Simulation summary

compound, symmetry, case, theory, result, experiment
GaAl2P2As, P3m1, -, MS2, volume 21.3 Å³ per atom, -
In2BAs3, Imm2, -, DFT (PBEsol), formation energy 0.03 eV per atom, -
Rb2Pd3Se4, "Fddd, no. 70", under biaxial strain of +1.5% in the (001) plane, DFT (PBEsol), lattice constant a 6.444 Å; lattice constant b 11.24 Å; lattice constant c 26.53 Å; density 5.571 g/cm³; mean distance to the nearest neighbour 2.707 Å; shortest distance from Se to its first shell of neighbours 2.458 Å, "Rb2Pd3Se4 (Fddd): a = 11.076 Å (Guinier X-ray powder diffraction, on the paper's own axes)"
Si3C, "R3m, no. 160", uniaxial strain ∥ [1-100]: -3%, DFT (PBE), volume 14.5 Å³ per atom, -
rhombohedral graphite (C), R-3m, +2% biaxial strain in the (0001) plane, GFN1-xTB (tight binding), volume 8.9 Å³ per atom, unstrained C (R-3m): volume = 8.74 Å³/atom (diffraction)
Co2Ti2O7, "Fdd2, no. 43", -, r2SCAN meta-GGA, largest spin moment on one atom 2.990 μB, -
VW3, "Cmmm, no. 65", -, DFT (PBE), volume 15.4 Å³ per atom, -
CdZn4S5, P3m1, -2% biaxial strain in the (0001) plane, DFT (PBEsol), mean electron effective mass 0.19 electron masses, -
gallium monotelluride, -, "two-dimensional crystal, isotropic in-plane strain of +0.75%", HSE06@PBE, ionization potential 5.63 eV, -
Pb3Sn2ZnS6, "P4mm, no. 99", at 0.5 GPa, DFT-LDA, calculated band gap 0.00 eV, -
enargite-type copper selenophosphate, -, under biaxial strain of +1% in the (100) plane, HSEsol, calculated smallest direct gap 1.031 eV, "unstrained Cu3PSe4 (Pmn21): band gap = 1.4 eV (powder, 295 K, diffuse reflectance)"
TiVO4, "P-421m, no. 113", -, MACE-MPA-0 (machine-learned potential), lowest optical phonon at the zone centre (negative if imaginary) 17.08 cm⁻¹, -
Ti4CN3, "Pm-3m, no. 221", -, r2SCAN meta-GGA, lowest optical phonon at the zone centre (negative if imaginary) 277.8 cm⁻¹, -
NaAs, "P4/mmm, no. 123", -, DFT (PBE), lowest optical phonon at the zone centre (negative if imaginary) 134.7 cm⁻¹, -
PbSe, -, "sheet, -0.5% uniaxial strain in its plane, at right angles to a shortest lattice vector", DFT (PBEsol), calculated band gap 1.08 eV, -
germanium-III, -, -, r2SCAN meta-GGA, calculated smallest direct gap 0.789 eV, -